Simulation summary

| formula | space group | functional | remark | volume [Å³/atom] | experiment |
|---|---|---|---|---|---|
| Sc2Ru3In | Cmmm | DFT (PBEsol) | - | 16 | - |
| Rh2NiAl4 | #166 | r2SCAN+rVV10 | - | 14 | - |
| K2CdGeSe3S | #8 | r2SCAN meta-GGA | - | 27 | - |
| BaSrPdAg | #5 | r2SCAN+D3(BJ) | - | 30 | - |
| Ni3Pt | P63/mmc | BEEF-vdW | - | 12 | - |
| CdHg2Se2Te | #36 | DFT (PBEsol) | - | 30 | - |
| Sn4As3Se | #65 | SevenNet-0 (machine-learned potential) | - | 25 | - |
| stannite CuZn2InS4 | - | r2SCAN meta-GGA | - | 20 | - |
| Cs4Ca4AsPSb2 | #107 | r2SCAN0 | - | 40 | - |
| ZnGa2S2TeSe | #1 | r2SCAN meta-GGA | - | 24 | - |
| cubic boron monoarsenide | - | r2SCAN meta-GGA | - | 14 | volume = 13.63 Å³/atom (diffraction) |
| TiMoW4PtAl | #6 | MACE-MPA-0 (machine-learned potential) | - | 16 | - |
| Sb6Se6TeS2 | #8 | r2SCAN+D3(BJ) | - | 27 | - |
| Sc5Ir4In | #123 | r2SCAN meta-GGA | - | 18 | - |
| In3Ga2SbAs4 | #8 | r2SCAN meta-GGA | - | 27 | - |
| La5PtZn4 | #123 | DFT (PBEsol) | - | 25 | - |
| lead(II) metasilicate (PbSiO3) | #221 | vdW-DF | - | 11 | PbSiO3 (P2/c): volume = 14.79 Å³/atom (diffraction) |
| Ti8Ta4CoNi3 | #139 | MACE-MPA-0 (machine-learned potential) | - | 15 | - |
| diindium selenide (In2Se) | #12 | DFT (PBEsol) | - | 26 | - |
| ScRhPtSn | I-4m2 | DFT (PBEsol) | - | 17 | - |
| Li4ZnCdGe2S8 | #38 | DFT (PBEsol) | doubtful: it relaxed to a cell whose proportions differ from the given one's by over 8% | 20 | - |
| CaMg3Cu3 | #176 | r2SCAN+D3(BJ)-ATM | - | 19 | - |
| Ti4Fe2PdPtSb4 | #82 | DFT (PBEsol) | - | 18 | - |
| SrAu2Cu | R-3m | SevenNet-l3i5 (machine-learned potential) | - | 23 | - |